Calculated properties

Q: What does r2SCAN give for ScZrC2 [R-3m]?
A: The formation energy is -0.7 eV/atom.

Q: What does r2SCAN give for the (201) surface of CoNiSi4 [No. 123] (no spin)?
A: The surface energy is 1.7 J/m2.

Q: What does r2SCAN give for the (011) surface of post-perovskite CaIrO3?
A: The work function is 4.9 eV.

In experiments on Zn3(PO4)2 (C2/c), the volume is 12.80 Å³/atom (diffraction).
Task: estimate the HSE06 result for Zn3(PO4)2 [No. 15].
Answer: volume 14 Å³/atom

Q: What does r2SCAN give for Ba5Nd3F19 [No. 160] (remark: 4f moments left out)?
A: The net magnetic moment is 0.0 μB/atom.

Q: What does r2SCAN give for Hf2Co3InSn [No. 160]?
A: The largest atomic moment is 1.24 μB, the magnetisation is 0.00 T and the size of the spin polarisation at Fermi level is 0.00 %.

Task: estimate the HSE06 result for LiCu2Si3P3S3 [No. 157] (carriers: electrons).
Answer: least vertical distance from the electrons' band to the next, near its edge, in HSE06, up to 5 eV 0.40 eV

Q: What does r2SCAN give for the (11-2) surface of Zr5Mo [C2/m]?
A: The work function is 4.0 eV.

Q: What does r2SCAN, from the optical spectrum give for Ti4SbN4 [I4/mmm]?
A: The plasma energy of the free electrons is 5.06 eV.

Task: estimate the r2SCAN result for the (0001) surface of Ba2MgF6 [No. 164].
Answer: ionization energy 7.0 eV

Task: estimate the r2SCAN result for TiTa3C4 [No. 221].
Answer: spin polarisation of the current, negative for the minority spin 0.00 %, lowest plasma frequency of any direction 7.21 eV, highest plasma frequency of any direction 7.21 eV, resistivity times mean free path 8.3 10⁻¹⁶ Ω m², resistivity times mean free path, along the best axis 8.3 10⁻¹⁶ Ω m² and resistivity times mean free path, along the worst axis 8.3 10⁻¹⁶ Ω m²

Q: What does Boltzmann transport at a constant relaxation time (r2SCAN's bands fitted to HSE06's, with spin-orbit coupling) give for BiCuTe2 [No. 160] (temperature: 300, bands: hse06)?
A: The Seebeck coefficient without doping at 300 K is -66 μV/K.

Q: What does r2SCAN give for the (100) surface of MgIn [No. 88]?
A: The surface energy is 0.5 J/m2.

Q: What does anisotropic Eliashberg theory in r2SCAN give for YSc2Zr2N5 [No. 160]?
A: The superconducting temperature by anisotropic Eliashberg theory in r2SCAN, with any correction for spin-orbit coupling is 1.3 K.

Q: What does r2SCAN give for the (001) surface of PbBi6O12 [No. 2]?
A: The surface energy is 0.2 J/m2.

Q: What does r2SCAN give for Fe14CoAl [Cmmm]?
A: The density is 7.65 g/cm³, the energy above competing phases is 11 meV/atom, the cohesive energy is 4.68 eV/atom and the states at Fermi level is 0.48 per eV per atom.

Task: estimate the HSE06 result for Mg4SiS6 [No. 9].
Answer: lattice thermal conductivity in its best direction at 300 K by the Boltzmann equation in HSE06 1.53 W/(m K)

Q: What does HSE06 give for Ag3BO3-I [R32]?
A: The net magnetic moment is 0.0 μB/atom.

Task: estimate the r2SCAN result for SrAlSi5 [Pnma].
Answer: net magnetic moment 0.0 μB/atom

Task: estimate the r2SCAN result for CuAu2VTe4 [No. 111].
Answer: volume 29 Å³/atom

Task: estimate the r2SCAN result for BeSiAs2 [No. 26] (temperature: 300).
Answer: lattice thermal conductivity along c at 300 K by the Boltzmann equation in r2SCAN 99.19 W/(m K)

Q: What does HSE06 give for Y3TaO7 [No. 20]?
A: The computed least direct gap is 5.43 eV.

Task: estimate the r2SCAN+rVV10 result for Na3Nb2VTe6 [No. 193].
Answer: largest atomic moment 1.96 μB and magnetisation 0.00 T

Q: What does ensemble Monte Carlo (on r2SCAN's valleys corrected by HSE06) give for LiGa2AlAs2Te2 [No. 26] (bands: hse06, direction: fastest, kelvin: 300, field: 100, length: 50)?
A: The electron mobility along the field by Monte Carlo is 1400 cm²/(V s).

Q: What does r2SCAN give for O3-NaRhO2?
A: The bulk modulus is 135 GPa.

Task: estimate the r2SCAN+U result for CuBeO2 [No. 131] (temperature: 300).
Answer: share of the heat-carrying phonons' scattering that is by four-phonon collisions at 300 K by the Boltzmann equation in r2SCAN+U 4.1 % and free path beyond which half of the heat is carried at 300 K by the Boltzmann equation in r2SCAN+U 65.1 nm

Q: What does r2SCAN give for ordered ScSe0.5S0.5 [No. 160]?
A: The formation energy is -2.0 eV/atom.

Task: estimate the r2SCAN result for Sc5O6 [No. 12].
Answer: volume 12 Å³/atom

Q: What does r2SCAN+rVV10 give for CuGe2AsTe [No. 14]?
A: The ratio of the second-greatest to the greatest of the three principal plasma energies is 0.70, the share of sunlight that a flat surface absorbs is 62 %, the transmittance of daylight through a film 10 nm thick is 44 %, the plasmonic quality −ε1/ε2 at 1064 nm is 0.00, the reflectance at 1064 nm is 38 % and the contrast of the reflectance between polarisations at 1064 nm is 53 points.

Q: What does HSE06 give for K2ZnV2O7 [No. 113] (temperature: 300)?
A: The lattice thermal conductivity along c at 300 K by the Boltzmann equation in HSE06 is 0.58 W/(m K).

Q: What does r2SCAN+rVV10 give for ZnBeSe2 [No. 160] (temperature: 300)?
A: The lattice thermal conductivity along c at 300 K by the Boltzmann equation in r2SCAN is 19.97 W/(m K) and the rise in the lattice thermal conductivity in r2SCAN with dispersion forces at 300 K with one isotope of each element is 10.3 %.

Q: What does linear response in PBEsol give for Li2Pd2H3 [P4/mmm]?
A: The electron-phonon coupling λ is 0.44.